Simulation summary

r²SCAN gives ZrTi2C in P-3m1 a density of 5.28 g/cm³, an energy above competing phases of 32 meV/atom, a cohesive energy of 6.20 eV/atom and a states at Fermi level of 0.70 per eV per atom. r²SCAN predicts that CaCdVO3Te in P21 has a density of 4.39 g/cm³, an energy above competing phases of 112 meV/atom and a cohesive energy of 4.87 eV/atom. r²SCAN predicts that Fe5CoGa2 in Pn-3m has an energy of formation of -0.10 eV per atom. r²SCAN predicts that MgHgSi2P4 in I-4 has a density of 4.01 g/cm³, an energy above competing phases of -5 meV/atom and a cohesive energy of 3.46 eV/atom. HSE predicts that Ac4Ni5Hf4Sn3Sb2F10 in P3m1 has a Young's modulus in HSE06 of 133 GPa, a shear modulus in HSE06 of 51 GPa, a bulk modulus in HSE06 of 111 GPa and an acoustic impedance of 40.5 MRayl. r²SCAN+rVV10 gives Al5Sb4P in C2 a volume of 27.2 Å³ per atom. r²SCAN predicts that the (001) surface of LaCdBiO in P4/nmm (remark: may be polar) has a surface energy of 0.74 J/m². r²SCAN predicts that Ba3Os5O15 in P4/mbm has an energy of formation of -1.73 eV per atom. r²SCAN+rVV10 gives the (10-11) surface of Bi2Sb2S3 in R-3m (remark: perhaps lowered by a distortion) a surface energy of 0.48 J/m². r²SCAN predicts that Zr2Co12P7 in P-6 has a volume of 11.4 Å³ per atom. r²SCAN+U gives KCoO2 in I-42d a volume of 14.8 Å³ per atom. Experimentally, KCoO2 (P4/nmm) has a volume of 14.36 Å³/atom (diffraction). r²SCAN+U gives SrAcFeReO6 in P4/mmm a largest atomic moment of 3.89 μB, a magnetisation of 0.00 T and a lead of parallel spins over the best other order of -323 meV per magnetic atom. r²SCAN gives Al2MoO5 in C2/c an energy of formation of -2.82 eV per atom. r²SCAN predicts that NaAgFe2S4 in P21 has an energy of formation of -0.53 eV per atom. r²SCAN+rVV10 predicts that BaCu2Te2 in I4/mmm (remark: with spin-orbit coupling) has an energy above competing phases of 72 meV/atom. r²SCAN predicts that MgGa2GeN4 in Pc has a volume of 11.5 Å³ per atom. r²SCAN+rVV10 predicts that Fe4SnSe3S2 in P-1 has a largest atomic moment of 2.95 μB and a magnetisation of 0.00 T. G0W0@HSE06 with spin-orbit coupling gives Be4Ge5As6Po in F-43m (start: HSE06) a margin of the class by G0W0 of 0.77 eV, an inversion energy by G0W0 (negative if inverted) of 0.77 eV and a lasting inversion energy by G0W0 of 0.77 eV. r²SCAN+rVV10 gives Bi2IrVTe6 in Pmn21 a volume of 29.0 Å³ per atom. r²SCAN+U+rVV10 gives Bi2Mg2O5 in Cmce (no spin) a density of 7.11 g/cm³. r²SCAN+rVV10 gives the (101) surface of VSCl in P21/m a surface energy of 0.29 J/m². r²SCAN predicts that Ba3Cu2O5 in P-1 has a density of 6.11 g/cm³, an energy above competing phases of 86 meV/atom and a cohesive energy of 4.78 eV/atom. r²SCAN gives BaAcGe3 in I-42d a shear modulus of 27 GPa and a Young's modulus of 68 GPa. r²SCAN predicts that Cs2CuO3 in Cmcm has a bulk modulus of 33 GPa.